First-principles data

crystal & symmetry & theory & result & expt. \\
\hline
MnOF & P4_12_12, #92 & HSE06 & calculated lowest direct bandgap 2.62 eV; density 4.69 g/cm³ & - \\
NaTl4O2I & C2/c & HSE06 & calculated lowest direct bandgap 1.45 eV & - \\
Cs3AgCl4 & C2, #5 & r²SCAN & calculated lowest direct bandgap 2.66 eV & - \\
Cs2PdI2Cl4 & I4/mmm, #139 & HSEsol & calculated lowest direct bandgap 1.93 eV; calculated band gap with SOC 1.50 eV; density 4.39 g/cm³; energy relative to the most stable decomposition products 3 meV atom⁻¹ & - \\
NaGeO(AsO4) & C2/c, #15 & r²SCAN & calculated lowest direct bandgap 3.18 eV & - \\
Ba3MoO6 & P-1, #2 & HSE06 & calculated lowest direct bandgap 3.37 eV & - \\
thallium hexafluorosilicate & Fm-3m, #225 & HSE06 & calculated lowest direct bandgap 6.05 eV & - \\
cubic BaF2 & Fm-3m & HSE06 & calculated lowest direct bandgap 8.85 eV; density 4.87 g/cm³; energy relative to the most stable decomposition products -1458 meV atom⁻¹ & smallest direct gap 11.0 eV (far-UV reflectance), density 4.83 g/cm³ (293 K) \\
ordered Mg0.5Zn0.5TiO3 & R3, #146 & HSE06 & calculated lowest direct bandgap 5.11 eV; density 4.56 g/cm³; energy relative to the most stable decomposition products 12 meV atom⁻¹ & - \\
olivine-type Mn2SiSe4 & - & HSE06 & calculated lowest direct bandgap 1.87 eV & - \\
CrVO3 & R-3 & r2SCAN+U & calculated lowest direct bandgap 1.25 eV & - \\
NaAlS2 & Pna2_1, #33 & HSE06 & calculated lowest direct bandgap 4.89 eV & - \\